First-principles data

Q: What does PET-OMat-S (machine-learned potential) give for tetragonal HgPSbZn2 (#99)?
A: The volume is 25.5 Å³/atom.

Task: estimate the r2SCAN result for monoclinic MoSe8SnZr2 (#10).
Answer: density of states within about 0.4 eV of the Fermi level 0.331 states/eV per atom

Task: estimate the PBE result for orthorhombic Ga6Ni2Ti3 (#59).
Answer: volume 14.8 Å³/atom

Q: What does MACE-MPA-0 (machine-learned potential) give for orthorhombic B2FeNi (#38) (-2.4% isotropic strain within the (001) plane)?
A: The energy relative to the unstrained cell is 11.56 meV/atom and the mean in-plane stress, positive in tension is -10.27 GPa.

Q: What does PBE+D3(BJ) give for trigonal BrCu2Sb (#156) (under an applied pressure of 2 GPa)?
A: The volume is 22.2 Å³/atom.

Q: What does LDA give for trigonal PbSSeZn (#156) (remark: doubtful)?
A: The hole mass (harmonic mean over directions) is 0.537 m_e.

Task: estimate the r2SCAN result for orthorhombic FeISb (#31).
Answer: lowest optical phonon at the zone centre (negative if imaginary) 96.76 cm⁻¹

Task: estimate the r2SCAN result for monoclinic S4SnV (#12) (remark: doubtful: it includes the strain energy of another functional's geometry).
Answer: formation energy -0.66 eV/atom

Q: What does optB88-vdW give for Ni2H (R-3m)?
A: The volume is 7.9 Å³/atom.

Q: What does PBE give for hexagonal Na2Pt (#194) (+1% isotropic strain within the (10-10) plane)?
A: The energy relative to the unstrained cell is 0.399 meV/atom and the mean in-plane stress, positive in tension is 0.426 GPa.

Q: What does HSE06@PBE give for a sheet of PbO (+1% biaxial strain in its plane)?
A: The electron affinity is 1.89 eV.

Task: estimate the PBE result for Ag (Fm-3m).
Answer: volume 17.8 Å³/atom
Experimentally, it has a volume of 17.05 Å³/atom (293 K, diffraction).

Q: What does PBEsol give for ZnSiO3 (Cm) (-2% biaxial strain in the (001) plane)?
A: The energy relative to the unstrained cell is 8.023 meV/atom and the mean in-plane stress, positive in tension is -6.254 GPa.

Task: estimate the PBEsol result for CsCl-type LiHg (Pm-3m) (+1.5% uniaxial strain along [110]) (remark: without LO-TO splitting).
Answer: highest zone-center phonon frequency 282 cm-1

Task: estimate the PBE+D3(BJ) result for trigonal Mo2NbS8W (#156).
Answer: formation energy -1.02 eV/atom

Task: estimate the PBE result for orthorhombic BCrV2 (#62).
Answer: net magnetic moment 0.00 μB/atom